stannite-type Ag₂S₄SnZn by BEEF-vdW (remark: without LO-TO splitting) -> maximum zone-center phonon frequency (no LO-TO splitting) 314 cm^-1
HNTi (F-43m), +4.5% shear strain between [001] and [110] by HSE (remark: without LO-TO splitting) -> maximum zone-center phonon frequency (no LO-TO splitting) 1263 cm^-1
LiNO₃ (R-3c) by r²SCAN (remark: without LO-TO splitting) -> maximum zone-center phonon frequency (no LO-TO splitting) 1406 cm^-1; vs expt.: highest zone-centre phonon 1385 cm⁻¹ (single crystal, polarized Raman spectroscopy)
CrFeV₄ (P4/mmm), +2% biaxial strain in the (001) plane by GGA-PBEsol (remark: without LO-TO splitting) -> maximum zone-center phonon frequency (no LO-TO splitting) 335 cm^-1
RbAgSe (P4/nmm) by DFT-LDA (remark: without LO-TO splitting) -> maximum zone-center phonon frequency (no LO-TO splitting) 146 cm^-1
Rb₂Se (Fdd2), on the lattice of Cs2Se by HSE (remark: without LO-TO splitting) -> maximum zone-center phonon frequency (no LO-TO splitting) 99 cm^-1
CdHg₄S₃Te₂ (R3m) by GGA-PBEsol (remark: without LO-TO splitting) -> maximum zone-center phonon frequency (no LO-TO splitting) 271 cm^-1
YAgSe2 (P2/m), on the lattice of YAgS2 by GGA-PBEsol (remark: without LO-TO splitting) -> maximum zone-center phonon frequency (no LO-TO splitting) 259 cm^-1
Ag₄Au₃ (Immm), +3.6% uniaxial strain along [010] by r²SCAN (remark: without LO-TO splitting) -> maximum zone-center phonon frequency (no LO-TO splitting) 148 cm^-1
Au₃Fe (Pmmn), on the lattice of TaAu3 by r²SCAN (remark: without LO-TO splitting) -> maximum zone-center phonon frequency (no LO-TO splitting) 161 cm^-1
Bi₆Ga₅In (P3m1), -3% biaxial strain in the (0001) plane by BEEF-vdW (remark: without LO-TO splitting) -> maximum zone-center phonon frequency (no LO-TO splitting) 175 cm^-1
BeO (P4₂/mnm), +1.5% biaxial strain in the (110) plane by r²SCAN (remark: without LO-TO splitting) -> maximum zone-center phonon frequency (no LO-TO splitting) 974 cm^-1; vs expt.: unstrained BeO (bromellite, P63mc): highest zone-centre phonon 1097 cm⁻¹ (Raman)